Computed values

We ran HSE06 on LaAgSi (space group I41md, #109) ((001) in-plane biaxial strain of +2.4%) and found that its computed bandgap is 0.00 eV.
We ran WC on Mg2Ge2P3As (space group C2) and found that its volume per atom is 22.7 Å³ per atom.
We ran SevenNet-0 (machine-learned potential) on MgPdZn2 (space group P4/mmm, #123) and found that its heat of formation is -0.42 eV/atom.
When MgHfZn (space group P4/nmm, #129) is calculated with HSE06, the computed bandgap is 0.00 eV.
We ran r2SCAN on NbRh5 (space group Cmmm, #65) ((001) in-plane biaxial strain of -2.4%) and found that its lowest zone-centre optic mode frequency (negative when imaginary) is 143.3 1/cm.
When thortveitite-type In2Si2O7 is calculated with PET-MAD-S 1.6 (machine-learned potential) (remark: without LO-TO splitting), the top zone-centre optical mode is 1123 1/cm. In experiments on it, the highest zone-centre phonon is 1175 cm⁻¹ (infrared spectroscopy).
When RaTiO3 (space group Pm-3m, #221) is calculated with LDA, the compression modulus is 190 GPa.
We ran r²SCAN+D3(BJ)-ATM+SOC on CsMgAgS2 (space group Cmme, #67) ((010) in-plane biaxial strain of +3%) and found that its volume per atom is 28.0 Å³ per atom.
We ran evGW@r²SCAN on InGaN2 (space group P3m1, #156) (-1% strain applied along the [0001] axis) and found that its computed bandgap is 1.47 eV. As measured, In0.5Ga0.5N (alloy, wurtzite, P63mc) has a band gap of 1.75 eV (film, 295 K, optical absorption).
We ran r2SCAN on Zr4CN2 (space group I-4m2, #119) and found that its density is 6.758 g/cm^3, its average nearest-neighbor distance is 2.265 Å, its unit-cell parameter a is 4.614 Å, its unit-cell edge length c is 9.345 Å and its average Zr-site bond length (first coordination sphere) is 2.304 Å.
We ran PET-OMat-S (machine-learned potential) on Lu3C (space group Immm, #71) (remark: without LO-TO splitting) and found that its top zone-centre optical mode is 377 1/cm.
When Ba2Cu2HfS5 (space group C2/m, #12) is calculated with r2SCAN, the unit-cell parameter a is 13.67 Å, the unit-cell parameter b is 3.940 Å, the unit-cell edge length c is 9.187 Å, the density is 5.534 g/cm^3, the average nearest-neighbor distance is 2.483 Å and the angle between the a and c axes of the conventional cell is 116.1 °.